Computed values

ε-I4Te, (001) plane strained biaxially by -2.4% by rev-vdW-DF2 => calculated electronic band gap 1.23 eV
hexagonal Fe3GeTe2 in P6_3/mmc by rVV10+SOC => DOS within ~0.4 eV of EF 0.836 states/eV per atom, largest local magnetic moment (spin contribution) 2.426 Bohr magnetons, maximum on-site orbital magnetic moment (absolute value) 0.087 Bohr magnetons; vs experiment: ordered moment = 1.625 μB (for Fe, saturation moment per Fe at 0 K)
cubic Mg2Pd in Fm-3m by CHGNet 0.3.0 (machine-learned potential) => longitudinal acoustic velocity (polycrystalline average) 3.837 km s⁻¹, polycrystalline transverse sound velocity 1.623 km s⁻¹, Debye temperature derived from elastic moduli 197.1 K
tetragonal GeNi3Pd3Si5 in P4mm by r²SCAN => formation energy from the elements -0.36 eV atom⁻¹
rhombohedral S2Se2Sn5Te in R3m by HSE => calculated minimum direct band gap 0.330 eV
Mg3CdHf4Au6 in Pm by rVV10 (remark: doubtful: the average over energy may be far from the value at the Fermi level itself, and can even change the other way) => DOS within ~0.4 eV of EF 0.647 states/eV per atom
tetragonal HfO in I4_1md by AM05 => DOS within ~0.2 eV of EF 0.202 states/eV per atom, mean Fermi velocity ⟨vF⟩ 2.348 10⁵ m/s
trigonal Ba3N2 in P-3m1 by SOGGA => average volume per atom 28.2 Å^3/atom